First-principles data

| formula | symmetry | case | expt. | functional | remark | volume per atom [Å³ per atom] |
|---|---|---|---|---|---|---|
| CaMgTe2Se8 | I-4 | pressure: 4 GPa | - | DFT-PBEsol | - | 24.0 |
| MgGd2PtO6 | P21/c | - | - | PBE+U | - | 12.1 |
| vacancy-ordered double perovskite Rb2SnCl6 | Fm-3m | - | volume 28.94 Å³/atom (diffraction) | SevenNet-0 (machine-learned potential) | - | 31.8 |
| SnPb5Si2 | P3m1 | at 3 GPa | - | PET-MAD-S 1.6 (machine-learned potential) | - | 32.7 |
| ZrTi2Si2Ge | Cmmm | at 15 GPa | - | DFT (r2SCAN) | - | 14.6 |
| InGa4As2Sb3 | I-4m2 | - | - | DFT-PBEsol | - | 27.3 |
| BaSnZr2O6 | I-42m | - | - | DFT-PBEsol | - | 14.1 |
| Bi2MnFeO6 | R3 | - | - | MACE-MPA-0 (machine-learned potential) | - | 13.0 |
| SiGe | P3m1 | at 4 GPa | - | DFT-PBEsol | - | 20.5 |
| YAu2Cd | Fm-3m | - | - | DFT-PBEsol | - | 20.1 |
| LiAlTi2O6 | Pmm2 | - | - | DFT (r2SCAN) | - | 12.8 |
| hcp Zn | P63/mmc | - | volume 15.21 Å³/atom (diffraction) | PBE+D3(BJ) | - | 14.2 |
| fcc elemental silver | - | - | volume 17.06 Å³/atom (diffraction) | DFT-PBE | - | 17.8 |
| TaVO5 | P2/m | - | TaVO5 (Pnma): volume 16.19 Å³/atom (diffraction) | DFT-PBEsol | doubtful: it relaxed to a cell whose proportions differ from the given one's by over 8% | 15.7 |
| platinum monosilicide (PtSi) | P63mc | - | PtSi (Pnma): volume 14.95 Å³/atom (diffraction) | r2SCAN+rVV10 | - | 19.1 |
| manganese metal (Mn) | Fmmm | - | Mn (I-43m): volume 12.21 Å³/atom (298 K, diffraction) | MEAM (force field) | doubtful | 12.5 |